[SOGGA11] Co5NiAl6 [Cmmm] (remark: doubtful: it includes the strain energy of another functional's geometry): heat of formation = -0.56 eV per atom
[LAK] HfNb₃Si₂Ge₂ [Pm, monoclinic] (remark: doubtful: it includes the strain energy of another functional's geometry): heat of formation = -0.49 eV per atom
[PBEsol] NbMo₂O₈ [C2/m, monoclinic]: average distance from the Nb site to its 6 nearest neighbors = 1.976 Å
[PBEsol] MnCr₂SiSe₆ [R3, rhombohedral]: mean density of states in a window of roughly ±0.2 eV centred on E_F = 0.408 states/eV per atom, electron spin polarization in an energy window around E_F = 49.49 %, largest on-site spin moment = 3.486 Bohr magnetons
[r²SCAN] Cu₄BeZnGe₂Se₆Te₂ [Pm, monoclinic]: smallest first-neighbour distance of copper = 2.393 Å, distance from copper to the furthest atom in its first coordination sphere = 2.535 Å
[PET-OMat-S (machine-learned potential)] Hf5AlRh4 [P4/mmm]: volume = 17.7 Å3/atom
[MEAM (force field)] CrFe₂Ni₉ [P4/mmm, tetragonal]: lowest optical phonon frequency at Γ (imaginary shown as negative) = 104.6 cm-1
[r²SCAN] LaAlS3 [R-3c]: heat of formation = -1.81 eV per atom
[PBEsol] Hf2Ti4AgSb [Pm]: volume = 18.0 Å3/atom
[r²SCAN] Pb₃Be₂S₅ [C2/m, monoclinic]: heat of formation = -0.58 eV per atom
[r2SCAN+rVV10] SnPt₃S₈ [C2/m, monoclinic], biaxially strained by +2.4% in the (100) plane: distance from platinum to the furthest atom in its first coordination sphere = 2.421 Å, strain perpendicular to the (100) plane = -4.223 %
[PBEsol] RaCaScSbO₆ [F-43m, cubic]: heat of formation = -2.69 eV per atom
[r²SCAN] VSi₂C₃ [Cmc2₁, orthorhombic], Cmc21-type order, 56% pairs of dissimilar atoms: mean density of states in a window of roughly ±0.4 eV centred on E_F = 0.295 states/eV per atom, electron spin polarization in an energy window around E_F = 97.13 %, largest on-site spin moment = 1.035 Bohr magnetons, ΔE relative to the Cmc21 ordered structure (44% unlike pairs) = 43.52 meV per atom
[PET-OMat-S (machine-learned potential)] cesium hexachlorocerate(IV) [P-3m1, trigonal]: volume = 35.5 Å3/atom; vs experiment: volume 32.48 Å³/atom (diffraction)
[r²SCAN] ZrNbW₄Cr₂N₄ [I4mm, tetragonal], +1.2% uniaxial strain parallel to [001]: a-axis length = 4.302 Å, lattice parameter c = 15.37 Å, calculated density = 12.61 g/cc, mean distance to the closest neighbouring atom = 2.125 Å, smallest first-neighbour distance of chromium = 1.954 Å, distance from chromium to the furthest atom in its first coordination sphere = 1.996 Å
[r²SCAN] TaFeN₄ [P2₁2₁2, orthorhombic] (remark: doubtful): heat of formation = -0.06 eV per atom
[LDA] C₁₄H₂₂CuN₄ [P-1, triclinic]: largest on-site spin moment = 0.483 Bohr magnetons
[evGW0@r2SCAN] La₂CF₂ [R-3m, rhombohedral]: calculated band gap E_g = 1.56 eV
[MACE-MPA-0+D3(BJ) (machine-learned potential)] Rb₃ReO₄ [Imm2, orthorhombic], ε = +2.4% along [001], all other strain components zero (remark: doubtful: it relaxed to a cell whose proportions differ from the given one's by over 8%): elastic strain energy = 1.500 meV per atom, stress along the uniaxial loading direction (positive for tension) = 0.865 GPa
[r²SCAN] Heusler TiCo₂Al: calculated band gap E_g = 0.00 eV
[PBEsol] V₂Al₅Fe [Cmmm, orthorhombic], at 2.5 GPa: a-axis length = 5.285 Å, lattice constant b = 7.953 Å, lattice parameter c = 5.289 Å, calculated density = 4.372 g/cc, mean distance to the closest neighbouring atom = 2.615 Å, smallest first-neighbour distance of aluminum = 2.588 Å
[rev-vdW-DF2] MoSSe [P3m1, trigonal]: heat of formation = -0.85 eV per atom
[r²SCAN] TiAg3 [Fm-3m]: a-axis length = 6.473 Å, calculated density = 9.098 g/cc, mean distance to the closest neighbouring atom = 2.803 Å
[PBEsol] HfZr₆In [Cmmm, orthorhombic], Cmmm-ordered (remark: doubtful: it relaxed to a cell whose proportions differ from the given one's by over 8%): volume = 21.9 Å3/atom
[PBEsol+DMFT] MnCo₂Ni₉ [P4/mmm, tetragonal]: largest persistent d-electron local moment in the paramagnet = 3.423 Bohr magnetons, max. d-shell μ_inst = 3.611 Bohr magnetons
[LDA] Fe3AlN4 [R3m]: mean density of states in a window of roughly ±0.2 eV centred on E_F = 0.701 states/eV per atom, largest on-site spin moment = 0.001 Bohr magnetons
[PET-OMat-S (machine-learned potential)] GdNb₂Al₄ [I4/mmm, tetragonal]: heat of formation = -0.41 eV per atom
[r2SCAN+D3(BJ)] 2H-tantalum ditelluride: volume = 27.4 Å3/atom; vs experiment: TaTe2 (C2/m): volume 26.32 Å³/atom (diffraction)
[r²SCAN] Sc₄In₃N₇ [I4/mmm, tetragonal]: energy at which optical absorption first reaches 10 per micrometre = 2.963 eV, 589 nm reflectivity = 27.98 %, n(589 nm) = 3.225, k (589 nm) = 0.246, n(193 nm) = 2.352, k (193 nm) = 1.567
[r2SCAN+rVV10] Pd5AuC2 [C2]: calculated band gap E_g = 0.00 eV
[r2SCAN+D3(BJ)] C₄H₂₁NO₆ [P2₁/m, monoclinic], at 1 GPa (remark: without LO-TO splitting): highest optical phonon frequency at Γ = 3426 cm-1
[r2SCAN+rVV10] Ni4Au3 [I4/mmm], no spin: mean density of states in a window of roughly ±0.4 eV centred on E_F = 1.334 states/eV per atom, total energy minus that of the run with ferromagnetic starting moments = 78.41 meV per Ni atom